{"formula": "Li₂MgSi₂O₆", "sg": "R-3", "xc": "MACE-MPA-0 (machine-learned potential)", "C11 [GPa]": 107.8, "C12 [GPa]": 115.1, "C13 [GPa]": -11.20, "C33 [GPa]": 89.10, "C44 [GPa]": -3.20}
{"formula": "Pd₃HgC", "sg": "Pm-3m", "xc": "MACE-MPA-0 (machine-learned potential)", "average volume per atom [Å^3/atom]": 14.5}
{"formula": "CsCl-type CaHg", "sg": "Pm-3m", "xc": "DFT-PBE", "average volume per atom [Å^3/atom]": 27.5}
{"formula": "kesterite Ag₂ZnSiSe₄", "xc": "DFT-PBEsol", "C13 [GPa]": 53.49, "C33 [GPa]": 71.14, "C44 [GPa]": 20.56, "VRH Poisson's ratio": 0.371, "polycrystalline longitudinal elastic wave velocity vl [km s⁻¹]": 3.921, "S-wave velocity of the polycrystalline material [km s⁻¹]": 1.777}
{"formula": "hexagonal close-packed technetium", "case": "-1.2% uniaxial strain along [1-100]", "xc": "DFT-r2SCAN", "theoretical VBM–CBM gap [eV]": 0.00, "measured": "unstrained Tc (P63/mmc): band gap = 0 eV (a metal, no gap)"}
{"formula": "Sc4In3YN8", "sg": "Pm", "case": "-0.8% biaxial strain in the (001) plane", "xc": "DFT-HSE06", "theoretical VBM–CBM gap [eV]": 1.99}
{"formula": "PbGe₂SiS₅", "sg": "Cm", "xc": "PBE0@PBE", "theoretical Eg^dir [eV]": 2.430}
{"formula": "MoSeTe", "case": "sheet, +3% biaxial strain in its plane", "xc": "DFT-PBEsol", "work function Φ [eV]": 4.81}
{"formula": "Al₂AsSb", "sg": "R3m", "case": "+1.6% biaxial strain in the (10-10) plane", "xc": "SevenNet-0 (machine-learned potential)", "average volume per atom [Å^3/atom]": 27.0}
{"formula": "SbAlNP", "sg": "R3m", "case": "on the lattice of GaAlNP", "xc": "DFT-PBE", "lowest zone-centre optic mode frequency (negative when imaginary) [cm^-1]": 46.99}
{"formula": "HgZn3S2Se2", "sg": "Pmm2", "xc": "DFT-PBEsol", "theoretical VBM–CBM gap [eV]": 0.65}
{"formula": "Zr₂Ag", "sg": "I4/mmm", "case": "at 3 GPa", "xc": "MEAM (force field)", "remark": "doubtful: it relaxed to a cell whose proportions differ from the given one's by over 8%", "average volume per atom [Å^3/atom]": 20.7, "measured": "Zr2Ag (I4/mmm) at ambient pressure: volume = 21.08 Å³/atom (diffraction)"}
{"formula": "In₂Ga₂AlAs₅", "sg": "R3m", "case": "R3m order with 43% unlike pairs", "xc": "DFT-r2SCAN", "theoretical VBM–CBM gap [eV]": 0.40}
{"formula": "wurtzite cadmium telluride", "sg": "P6₃mc", "xc": "HSE06+D3(BJ)", "remark": "doubtful: differences from other cells or methods may come from unequal k-meshes, smearings or other settings", "theoretical VBM–CBM gap [eV]": 1.59, "measured": "CdTe (P63mc): band gap = 1.47 eV (film, UV-Vis absorption)"}
{"formula": "Rb5Ag3", "sg": "P3m1", "xc": "DFT-PBE", "ΔHf [eV per atom]": 0.09}
{"formula": "hcp lutetium", "case": "-1.5% uniaxial strain along [0001]", "xc": "DFT-PBE", "DOS within ~0.2 eV of EF [states/eV per atom]": 1.671, "mean carrier speed at the Fermi energy [10⁵ m/s]": 3.071, "applied uniaxial stress (σ > 0 for tension) [GPa]": -1.387}
{"formula": "CrMoCN", "sg": "R3m", "xc": "SevenNet-0 (machine-learned potential)", "average volume per atom [Å^3/atom]": 9.8}
{"formula": "CsCaI₂Br", "sg": "Pmmm", "case": "-2% biaxial strain in the (001) plane", "xc": "DFT (LDA)", "theoretical VBM–CBM gap [eV]": 3.41}
{"formula": "Re₃S₄Se₂", "case": "sheet", "xc": "DFT-PBEsol", "remark": "doubtful", "work function Φ [eV]": 4.08}
{"formula": "In₂GaSb₃", "sg": "P3m1", "case": "-1% uniaxial strain along [0001]", "xc": "DFT-PBEsol", "a-axis length [Å]": 4.528, "unit-cell edge length c [Å]": 10.97, "D_calc [g cm⁻³]": 5.667, "mean distance to the closest neighbouring atom [Å]": 2.730, "shortest In nearest-neighbour distance [Å]": 2.789, "largest In–ligand distance in the first coordination shell [Å]": 2.810}
{"formula": "In₄Se₃S", "sg": "P3m1", "xc": "PBE+D3(BJ)", "directionally averaged hole effective mass (harmonic mean) [m_0]": 0.137, "G_VRH [GPa]": 15.85, "Young's modulus E in the Hill approximation [GPa]": 40.23, "C11 [GPa]": 67.16, "C12 [GPa]": 23.46}
{"formula": "GaAlP₂", "sg": "P3m1", "xc": "PW91", "remark": "without LO-TO splitting", "top zone-centre optical mode [cm^-1]": 425}
{"formula": "NaCaLaBr₆", "sg": "P312", "xc": "DFT-PBE", "theoretical Eg^dir [eV]": 3.657}
{"formula": "tungsten digermanide (WGe₂)", "sg": "I4/mmm", "xc": "DFT-PBE", "average volume per atom [Å^3/atom]": 15.5}